Computed values

With DFT-PBE, we obtain for SrLuInBr6 (P312) a ρ of 3.99 g/cm³, an energy above the lowest-energy combination of other phases of 3 meV atom⁻¹ and a cohesive energy Ec of 3.51 eV/atom. With r2SCAN+rVV10, we obtain for BaNiTeO6 (#149) a calculated smallest direct band-gap energy Eg,dir of 1.65 eV. Calculations on AuXeF7 (#1) with r2SCAN+D4 yield a heat of formation of -0.90 eV/atom. With DFT-r2SCAN, we obtain for NaMgI3 (#15) a net magnetization of 0.00 μ_B/atom. Calculations on Mg3P2 (P-3m1) with an optimally tuned hybrid yield a calculated energy gap of 2.05 eV. Experiment gives Mg3P2 (Ia-3) a band gap of 1.6 eV (approximate value). Calculations on Ba2VSi2O7Br (#100) with r2SCAN+U yield a bulk modulus B of 99 GPa. With DFT-PBE, we obtain for ScPt2B (P6222) a mean atomic volume of 15.3 Å3/atom. With DFT-r2SCAN, we obtain for Mn2BC (#63) a mean atomic volume of 8.5 Å3/atom. Calculations on LiNbO3-type PbZnO3 with r2SCANh yield a calculated energy gap of 1.05 eV. Calculations on PbSnSe2 (R3m) with r2SCAN+rVV10 yield a mean atomic volume of 30.8 Å3/atom. Calculations on CoPdO4 (P2/m) with DFT-r2SCAN (remark: the magnetic order is undecided) yield a maximum local magnetic moment of 0.58 μ_B, a Js of 0.21 T, an absolute spin polarisation at the Fermi level of 99 % and a ferromagnetic stabilization energy relative to the lowest competing magnetic order of 1 meV per magnetic atom. Calculations on SmBiPo (#129) with r2SCAN+rVV10 yield a mean atomic volume of 33.3 Å3/atom. Calculations on CoF3 (#227) with r2SCAN+rVV10 yield a ρ of 3.05 g/cm³, an energy above the lowest-energy combination of other phases of 50 meV atom⁻¹ and a cohesive energy Ec of 4.04 eV/atom. When CoF3 (R-3c) is measured, the density is 3.89 g/cm³ (293 K) and the cohesive energy is 3.77 eV per atom (heats of formation). Calculations on ZrNi4Si2 (P42/mnm) with DFT-r2SCAN yield a mean atomic volume of 12.5 Å3/atom. With DFT-r2SCAN, we obtain for Lu2Mo2C3 (#12) a mean atomic volume of 14.0 Å3/atom. With r2SCAN+rVV10, we obtain for Rb2GeS3 (#12) a bulk modulus B of 20 GPa. With DFT-r2SCAN, we obtain for CdNpF6 (#225) a mean atomic volume of 21.1 Å3/atom. With DFT-PBE, we obtain for CsSiBO4 (#186) a net magnetization of 0.00 μ_B/atom. With DFT-r2SCAN, we obtain for Lu6MnAs2 (P-62m) a mean atomic volume of 23.2 Å3/atom. With DFT-PBE, we obtain for LaZr6S8 (#148) a mean atomic volume of 22.6 Å3/atom. Calculations on Sr2NiTeO6 (P21/c) with DFT-HSE06 yield a calculated smallest direct band-gap energy Eg,dir of 3.73 eV. When Sr2NiTeO6 (C2/m) is measured, the optical gap is 3.71 eV (from a Tauc plot for direct transitions, at 298 K, by diffuse reflectance, on a powder). With DFT-HSE06, we obtain for Cs2AgTeCl (P63/mmc) a calculated smallest direct band-gap energy Eg,dir of 1.70 eV. Calculations on Cs2Mn2CrSe4 (Ibam) with DFT-HSE06 yield a maximum local magnetic moment of 4.32 μ_B, a Js of 0.00 T and a ferromagnetic stabilization energy relative to the lowest competing magnetic order of -151 meV per magnetic atom. With DFT-r2SCAN, we obtain for ScBeC2 (#129) a ρ of 3.45 g/cm³, an energy above the lowest-energy combination of other phases of 149 meV atom⁻¹, a cohesive energy Ec of 6.06 eV/atom and a D(EF) of 0.25 per eV per atom.